beryllium oxide (space group F-43m) / PBEsol / isotropic shear modulus μ (Hill approximation): 153.5 GPa / E_VRH: 372.7 GPa / elastic modulus C11: 343.0 GPa / elastic modulus C12: 154.2 GPa / elastic modulus C44: 212.6 GPa; vs measured: BeO (P63mc): Young's modulus 386 GPa (powder, 273 K, resonant vibration data from the literature); BeO (bromellite, P63mc): shear modulus 161.8 GPa (ultrasonic)
Ta3NbC4 (space group P2/c) / SevenNet-l3i5 (machine-learned potential) / isotropic shear modulus μ (Hill approximation): 158.6 GPa / E_VRH: 407.9 GPa / Γ-point frequency of the computational cell's topmost phonon branch: 636.1 cm-1 / ΔE vs. I4/mmm order: -0.407 meV atom⁻¹ / Voigt-Reuss-Hill Poisson ratio ν_VRH: 0.286 / isotropic aggregate V_P: 6.487 km/s
Ni2Cu3Al (space group Pm) / PET-OMat-S (machine-learned potential) / isotropic shear modulus μ (Hill approximation): 59.52 GPa / E_VRH: 157.9 GPa
In4ScSbAs5N (space group P3m1) / PET-OMat-S (machine-learned potential) / isotropic shear modulus μ (Hill approximation): 9.41 GPa / E_VRH: 26.42 GPa / elastic modulus C11: 59.06 GPa / elastic modulus C12: 49.00 GPa / elastic modulus C13: 33.90 GPa / elastic modulus C33: 62.77 GPa
Ga2Al2P3As (space group R3m) / MACE-MPA-0 (machine-learned potential) / isotropic shear modulus μ (Hill approximation): 42.17 GPa / E_VRH: 108.7 GPa / elastic modulus C11: 152.1 GPa / elastic modulus C12: 58.88 GPa / elastic modulus C13: 47.94 GPa / elastic modulus C33: 158.2 GPa
RhTa3O8 (space group P2/m) / MACE-MPA-0 (machine-learned potential) / isotropic shear modulus μ (Hill approximation): 48.06 GPa / E_VRH: 126.1 GPa
In2GaP2As (space group P3m1), on the lattice of In2GaP2Sb / PET-MAD-S 1.6 (machine-learned potential) / isotropic shear modulus μ (Hill approximation): 32.34 GPa / E_VRH: 79.19 GPa / elastic modulus C11: 95.36 GPa / elastic modulus C12: 26.64 GPa / elastic modulus C13: 20.29 GPa / elastic modulus C33: 105.8 GPa
rock-salt scandium nitride (space group Fm-3m), on the lattice of HfN / MACE-MPA-0 (machine-learned potential) / isotropic shear modulus μ (Hill approximation): 159.1 GPa / E_VRH: 369.2 GPa / elastic modulus C11: 365.2 GPa / elastic modulus C12: 89.42 GPa / elastic modulus C44: 174.9 GPa / Voigt-Reuss-Hill Poisson ratio ν_VRH: 0.161
MoNbN2 (space group P4/mmm) / PET-OMat-S (machine-learned potential) / isotropic shear modulus μ (Hill approximation): 79.79 GPa / E_VRH: 220.1 GPa / elastic modulus C11: 403.9 GPa / elastic modulus C12: 342.1 GPa / elastic modulus C13: 167.2 GPa / elastic modulus C33: 572.0 GPa
CuAu-ordered Ga2AsSb (space group P-4m2), on the lattice of Al2AsSb / PBEsol (remark: doubtful) / isotropic shear modulus μ (Hill approximation): 31.80 GPa / E_VRH: 79.86 GPa / elastic modulus C11: 97.29 GPa / elastic modulus C12: 27.95 GPa / elastic modulus C13: 37.73 GPa / elastic modulus C33: 89.03 GPa
SrCaZr2O6 (space group P4/mmm) / rigid-ion Morse (force field) / isotropic shear modulus μ (Hill approximation): 98.66 GPa / E_VRH: 251.0 GPa / elastic modulus C11: 415.0 GPa / elastic modulus C12: 68.61 GPa / elastic modulus C13: 67.57 GPa / elastic modulus C33: 415.6 GPa
TiV3O6 (space group R3) / PET-OMat-S (machine-learned potential) / isotropic shear modulus μ (Hill approximation): 67.28 GPa / E_VRH: 180.3 GPa / elastic modulus C11: 288.8 GPa / elastic modulus C12: 155.4 GPa / elastic modulus C13: 137.8 GPa / elastic modulus C33: 259.0 GPa
Cd2Mg3S4Te (space group R3m) / PET-OMat-S (machine-learned potential) / isotropic shear modulus μ (Hill approximation): 17.29 GPa / E_VRH: 46.34 GPa / elastic modulus C11: 70.87 GPa / elastic modulus C12: 38.12 GPa / elastic modulus C13: 34.09 GPa / elastic modulus C33: 79.40 GPa
wurtzite gallium phosphide / PET-MAD-S 1.6+D3(BJ) (machine-learned potential) / isotropic shear modulus μ (Hill approximation): 51.10 GPa / E_VRH: 127.1 GPa / elastic modulus C11: 157.1 GPa / elastic modulus C12: 53.84 GPa / elastic modulus C13: 34.52 GPa / elastic modulus C33: 185.1 GPa; vs measured: GaP (F-43m): shear modulus 56.5 GPa, Young's modulus 140 GPa
Si7Ge (space group P-43m) / PBE / isotropic shear modulus μ (Hill approximation): 60.68 GPa / E_VRH: 147.1 GPa / elastic modulus C11: 147.2 GPa / elastic modulus C12: 54.12 GPa / elastic modulus C44: 72.48 GPa
TiTaWCo9 (space group P4mm) / MACE-MPA-0 (machine-learned potential) / isotropic shear modulus μ (Hill approximation): 119.3 GPa / E_VRH: 303.9 GPa / elastic modulus C11: 338.9 GPa / elastic modulus C12: 168.8 GPa / elastic modulus C13: 168.4 GPa / elastic modulus C33: 327.6 GPa
rock-salt lanthanum nitride / PET-OMAD-S (machine-learned potential) / isotropic shear modulus μ (Hill approximation): 51.77 GPa / E_VRH: 141.2 GPa / elastic modulus C11: 243.2 GPa / elastic modulus C12: 137.7 GPa / elastic modulus C44: 51.12 GPa / Voigt-Reuss-Hill Poisson ratio ν_VRH: 0.364
ScGaMgO4 (space group R3m) / SevenNet-0 (machine-learned potential) / isotropic shear modulus μ (Hill approximation): 60.53 GPa / E_VRH: 159.9 GPa / elastic modulus C11: 233.2 GPa / elastic modulus C12: 118.5 GPa / elastic modulus C13: 105.8 GPa / elastic modulus C33: 217.0 GPa
Li5AuCl6 (space group C2/m) / PET-MAD-S 1.6 (machine-learned potential) / isotropic shear modulus μ (Hill approximation): 10.37 GPa / E_VRH: 27.63 GPa / Voigt-Reuss-Hill Poisson ratio ν_VRH: 0.332 / isotropic aggregate V_P: 3.537 km/s / transverse acoustic velocity v_T in polycrystalline form: 1.772 km/s / elastic Debye temperature θ_D: 223.3 K
In6N5P (space group P3m1) / PBEsol / isotropic shear modulus μ (Hill approximation): 41.23 GPa / E_VRH: 110.6 GPa / elastic modulus C11: 176.5 GPa / elastic modulus C12: 92.00 GPa / elastic modulus C13: 78.90 GPa / elastic modulus C33: 194.1 GPa
Ba2ZrSnO6 (space group P4/mmm) / SevenNet-0 (machine-learned potential) / isotropic shear modulus μ (Hill approximation): 85.18 GPa / E_VRH: 213.7 GPa / elastic modulus C11: 265.1 GPa / elastic modulus C12: 80.23 GPa / elastic modulus C13: 85.77 GPa / elastic modulus C33: 273.1 GPa
cooperite (platinum(II) sulfide) / PBE / isotropic shear modulus μ (Hill approximation): 34.39 GPa / E_VRH: 94.86 GPa / elastic modulus C11: 192.2 GPa / elastic modulus C12: 53.06 GPa / elastic modulus C13: 116.4 GPa
Sn3S5Se (space group P3m1) / PET-OMat-S+D3(BJ) (machine-learned potential) / isotropic shear modulus μ (Hill approximation): 18.77 GPa / E_VRH: 48.16 GPa / elastic modulus C11: 124.6 GPa / elastic modulus C12: 37.87 GPa / elastic modulus C13: 18.69 GPa / elastic modulus C33: 27.72 GPa
lutetium niobate (space group Cmmm) / MACE-MPA-0 (machine-learned potential) / isotropic shear modulus μ (Hill approximation): 77.83 GPa / E_VRH: 202.8 GPa / Voigt-Reuss-Hill Poisson ratio ν_VRH: 0.303 / isotropic aggregate V_P: 6.268 km/s / transverse acoustic velocity v_T in polycrystalline form: 3.332 km/s / elastic Debye temperature θ_D: 470.2 K